According to vdW-DF-cx, tetragonal Li₂PbSn [P4/mmm, No. 123] (under uniaxial strain of -3% in the [110] direction) has an average volume per atom of 21.2 Å³/atom.
At the DFT (PBEsol) level, orthorhombic Fe₇Mn [Cmmm, No. 65] (+1% (010) biaxial strain, out-of-plane dimension fixed) shows a mean nearest-neighbour distance of 2.414 angstrom, a shortest bond length from Mn to its first coordination sphere of 2.414 angstrom and a maximum first-shell Mn–neighbour separation r_max of 2.428 angstrom.
At the DFT (PBE) level, BaPbSn2O6 [P4/mmm] shows a G_VRH of 82.70 GPa, a modulus of elasticity (Hill average) of 207.2 GPa, a C11 of 251.6 GPa, a C12 of 84.92 GPa and a C13 of 81.96 GPa.
At the DFT (PBEsol) level, TaNb3O8 [Cmmm] (+1% biaxial strain in the (001) plane) shows an average volume per atom of 11.8 Å³/atom.
At the rev-vdW-DF2 level, orthorhombic ordered Sn₀.₅Ge₀.₅S [Cmc2₁, No. 36] shows a hole conductivity effective mass (directional harmonic mean) of 0.352 m_0.
According to MACE-MPA-0 (machine-learned potential), trigonal Ba₂NbS₆Si [P3̄m1, No. 164] has a lowest zone-centre optic mode frequency (negative when imaginary) of -127.3 cm⁻¹.
According to DFT (PBE), hexagonal Co₂GaGePt₂ [P6̄m2, No. 187] has a DOS within ~0.2 eV of E_F of 0.842 states/eV per atom, a spin polarization near the Fermi level of -42.76 % and a largest single-site spin moment (m_max) of 1.258 μ_B.
According to optB88-vdW, cubic BTa [Fm3̄m, No. 225] (remark: without LO-TO splitting) has a highest-frequency Γ mode without LO–TO splitting of 571 cm⁻¹.
At the LAK level, tetragonal O₆PbSr₂Ti [P4/mmm, No. 123] shows a calculated band gap of 0.93 eV.
At the DFT (PBE) level, rhombohedral Ca₂O₆SnTi [R3m, No. 160] (remark: doubtful) shows an electron effective mass of 1.82 m_0.
According to DFT (r2SCAN), orthorhombic ordered In₀.₅Al₀.₅BP₂ [Amm2, No. 38] (under uniaxial strain of +2% in the [001] direction) has an electron effective mass of 0.49 m_0.
At the DFT (PBEsol) level, Li4Co3NiO8 [R-3m] shows a crystallographic density D_x of 5.089 g/cc, a mean nearest-neighbour distance of 1.953 angstrom, a cell length a of 5.651 angstrom, a c-axis lattice parameter of 13.85 angstrom and an average distance from the Co site to its 6 nearest neighbors of 1.907 angstrom.
In experiments on WSi2 (C11 tetragonal, I4/mmm), the formation enthalpy is -22 kcal/mol. At the DFT (PBEsol) level, WSi2 [P6/mmm] shows an E_f of 0.24 eV atom⁻¹.
At the WC level, tetragonal ordered SnZr₀.₅Ti₀.₅O₃ [P4mm, No. 99] (remark: doubtful) shows an electron effective mass of 0.90 m_0.
At the PBEsol+D3(BJ) level, tetragonal F₆KSb [P4₂/mcm, No. 132] shows a hole conductivity effective mass (directional harmonic mean) of 5.976 m_0.
At the PET-MAD-S 1.6 (machine-learned potential) level, Sn4Ge3Si5 [Cm] (at 2 GPa) shows an average volume per atom of 26.0 Å³/atom.
At the EAM (force field) level, hexagonal AlCo₆Mo [P6̄m2, No. 187] (-1.6% biaxial strain parallel to (112̄0)) shows an average volume per atom of 12.2 Å³/atom.
According to WC, orthorhombic ordered BaZr₀.₅Ti₀.₅O₃ [Pmm2, No. 25] (+3% (001) biaxial strain, out-of-plane dimension fixed) has a strain-induced change in total energy of 28.43 meV/atom and an average in-plane stress (σ_xx + σ_yy)/2 (tensile > 0) of 10.06 GPa.
At the PBE+D4 level, orthorhombic Al₃Mg [Cmmm, No. 65] (+3% biaxial strain parallel to (001)) shows a DOS within ~0.2 eV of E_F of 0.386 states/eV per atom and an average in-plane stress (σ_xx + σ_yy)/2 (tensile > 0) of 2.368 GPa.
According to AM05, monoclinic Pt₂RuSi₈Ti [P2/m, No. 10] (4 GPa) has a DOS within ~0.4 eV of E_F of 0.383 states/eV per atom.
At the DFT (PBE) level, orthorhombic AgGeLiO₃ [Pmm2, No. 25] (under uniaxial strain of -0.5% in the [001] direction) shows an average volume per atom of 14.0 Å³/atom.
At the PET-OMat-S (machine-learned potential) level, cubic Mo₄ScTa [F4̄3m, No. 216] shows a G_VRH of 57.82 GPa, a modulus of elasticity (Hill average) of 158.0 GPa, a C11 of 261.3 GPa, a C12 of 164.1 GPa and a C44 of 64.94 GPa.
At the DFT (PBEsol) level, tetragonal ClFSn [P4/nmm, No. 129] shows a crystallographic density D_x of 5.062 g/cc, a mean nearest-neighbour distance of 2.646 angstrom, a cell length a of 3.966 angstrom, a c-axis lattice parameter of 7.222 angstrom and an average distance from the Sn site to its 4 nearest neighbors of 2.473 angstrom.
According to DFT (PBEsol), Y2GeSiO7 [Cm] has a low-frequency dielectric constant of 10.1.
At the DFT (r2SCAN) level, a 2D sheet of SSe₅Ti₃ (under an in-plane biaxial strain of +1.5%) shows an electron work function of 5.47 eV.
According to DFT (PBE), YFe2NiZn2 [P6/mmm] has an E_f of -0.11 eV atom⁻¹.
According to DFT (PBE), orthorhombic CuS₃ScSr [Cmcm, No. 63] has a hole conductivity effective mass (directional harmonic mean) of 0.582 m_0.
At the rev-vdW-DF2 level, hexagonal Ag₂BeC₂Si [P6̄m2, No. 187] shows a DOS within ~0.2 eV of E_F of 0.266 states/eV per atom.
In experiments on unstrained CoPd (alloy, Fm-3m), the saturation moment per atom is 1.165 μB (magnetic induction). According to DFT-LDA, L10 CoPd (+2% biaxial strain parallel to (001)) has a net magnetization of 1.13 Bohr magnetons per atom.
According to DFT (r2SCAN), orthorhombic ordered W₀.₅Mo₀.₅N [Pmm2, No. 25] (+2% biaxial strain parallel to (010)) has a DOS within ~0.2 eV of E_F of 0.546 states/eV per atom and a mean magnitude of the group velocity on the Fermi surface of 5.317 10⁵ m/s.
According to RPBE, orthorhombic B₂CoFe₂Ni [Fmm2, No. 42] has a DOS within ~0.2 eV of E_F of 0.937 states/eV per atom, a spin polarization near the Fermi level of -27.49 % and a largest single-site spin moment (m_max) of 1.684 μ_B.
According to PBE+D3(BJ), trigonal ordered MoS₁.₇₅Se₀.₂₅ [P3m1, No. 156] (-1.5% (0001) biaxial strain, out-of-plane dimension fixed) has a mean nearest-neighbour distance of 2.400 angstrom, a shortest bond length from Mo to its first coordination sphere of 2.384 angstrom and a maximum first-shell Mo–neighbour separation r_max of 2.506 angstrom.